Simulation summary

When Al2PBi (I-42d) (uniaxially strained by -1.5% along [001]) is calculated with r2SCAN, the volume is 25.4 A^3/atom. When zinc-blende beryllium monoxide is calculated with HSE06, the calculated smallest direct gap is 9.481 eV. In the lab, BeO (wurtzite, P63mc) shows a band gap of 10.6 eV. We ran PBEsol on CsKScBiSe4 (P2/m) and found that its heat of formation is -1.19 eV per atom. We ran r2SCAN on Ta3W2 (I4/mmm) and found that its bulk resistivity at room temperature is 10.3 μΩ-cm. When Ta0.6W0.4 (alloy, Im-3m) is measured, the resistivity is 31 μΩ cm (polycrystal, powder metallurgy, read from smoothed curve). When Ti2VZn (P4/mmm) is calculated with TM (remark: doubtful: it includes the strain energy of another functional's geometry), the heat of formation is -0.08 eV per atom. We ran WC on AlB (R-3m) and found that its calculated band gap E_g is 0.00 eV. We ran r2SCAN on LaIrCo2 (R-3m) (on the lattice of LaFeCo2) (remark: without LO-TO splitting) and found that its highest Γ-point phonon frequency is 290 cm^-1. When Sr2Ag (Pnnm) (at 4 GPa) is calculated with r2SCAN, the longest Ag–X distance (X = first-shell neighbor) is 3.059 Å and the volumetric change is -15.15 %.